Within DFT-r2SCAN, Sn5Pb4Si3 (P3m1) (on the lattice of Sn5Ge4Si3) is found to have a mean distance to the nearest neighbour of 2.551 Å and a mean distance from the Pb site to its 4 nearest neighbours of 2.636 Å.
PdAl2 (Fm-3m, no. 225) (-0.5% biaxial strain in the (110) plane) was studied in DFT-HSE06, where its calculated band gap equals 0.0 eV.
MnS2 (P-3m1) (+3.6% biaxial strain in the (0001) plane) was studied in DFT (LDA), where its net moment equals 0.9 μB per atom.
U2OsC2 (I4/mmm, no. 139) (+3.6% biaxial strain in the (001) plane, other dimensions held) was studied in DFT-r2SCAN (remark: doubtful), where its lowest optical phonon at the zone centre (negative if imaginary) equals 79.51 cm⁻¹.
cubic Laves phase ScCo2 was studied in PBEsol+DMFT, where its calculated band gap equals 0.0 eV. In experiments on it, the band gap is 0 eV (MgCu2 type, a metal, no gap).
Within MACE-MPA-0 (machine-learned potential), CoCu3Sn4 (P-3m1, no. 164) is found to have a lowest optical phonon at the zone centre (negative if imaginary) of 59.24 cm⁻¹.
Within DFT-PBEsol, Ta2Mo4C3 (C2/m) (-2.4% biaxial strain in the (001) plane) is found to have a volume of 12 Å³ per atom.
Within PET-OMat-S (machine-learned potential), Hg2Zn5Se2Te5 (R3m, no. 160) is found to have an elastic constant C44 of 16.13 GPa, a Poisson's ratio (Hill average) of 0.308, a longitudinal speed of sound in a polycrystal of 3.275 km/s, a transverse speed of sound in a polycrystal of 1.723 km/s and an elastic Debye temperature of 184.9 K.
Within DFT-HSE06, TiFe2Zn (P4/mmm, no. 123) (on the lattice of TiFe2Cd) (remark: doubtful) is found to have a calculated band gap of 0.0 eV.
Co3AgCu4 (P2/m, no. 10) was studied in DFT-PBEsol, where its density of states within about 0.2 eV of the Fermi level equals 0.901 states/eV per atom, its spin polarisation near the Fermi level equals -62.54 % and its largest spin moment on one atom equals 1.622 μB.
Within DFT-PBEsol, NaUS4 (R-3m, no. 166) (remark: without LO-TO splitting) is found to have a top optical phonon of 356 cm⁻¹.
rhombohedral boron nitride was studied in DFT-HSE06, where its calculated band gap equals 5.4 eV. Measurements on it find an optical gap of 5.95 eV (3-layer polytype, 8 K, micro-photoluminescence).
Ag3CuCl8 (R-3m, no. 166) was studied in vdW-DF2, where its volume equals 24 Å³ per atom.
FeNi9Zn2 (P4/mmm, no. 123) (at 5 GPa) was studied in DFT-r2SCAN, where its change in volume equals -2.400 %.
Within vdW-DF3-opt1, CoAuSn (I4/mmm, no. 139) (at 12 GPa) is found to have a density of states within about 0.2 eV of the Fermi level of 0.753 states/eV per atom.
Within DFT-HSE06, RbKSnCl6 (I-4, no. 82) is found to have a calculated band gap of 4.2 eV.
C18H4Cl4As4S4 (P-1) (+3% uniaxial strain along [001]) was studied in r2SCAN+D3(BJ), where its longest distance from C to its first shell of neighbours equals 1.397 Å and its mean transverse strain equals -1.052 %.
Within PET-MAD-S 1.6 (machine-learned potential), Mg4SSe2Te (R3m, no. 160) is found to have a shear modulus (Hill average) of 17.70 GPa, a Young's modulus (Hill average) of 47.06 GPa, an elastic constant C11 of 74.15 GPa, an elastic constant C12 of 33.39 GPa, an elastic constant C13 of 29.23 GPa and an elastic constant C33 of 81.09 GPa.
Within DFT-r2SCAN, Pb4SnS3Se2 (I4/mmm, no. 139) (at 1 GPa) is found to have a calculated smallest direct gap of 0.298 eV.
In3Al2GaN5As (Cm, no. 8) (-1% uniaxial strain along [010]) was studied in DFT-r2SCAN, where its density of states within about 0.4 eV of the Fermi level equals 0.078 states/eV per atom, its energy relative to the unstrained cell equals 0.865 meV/atom and its uniaxial stress, positive in tension equals -1.775 GPa.
Sn2Ta2SSe7 (P3m1) (-0.8% biaxial strain in the (0001) plane) was studied in rev-vdW-DF2, where its calculated band gap equals 0.0 eV.
Within MS-B86bl, CrRh (Pmma, no. 51) is found to have a volume of 13 Å³ per atom.
Within DFT-r2SCAN, BaZnSb2 (P4/nmm) is found to have a volume of 30 Å³ per atom.
C16H10CdN4O2 (P-1, no. 2) was studied in DFT (LDA), where its hole mass (harmonic mean over directions) equals 2.520 m_e.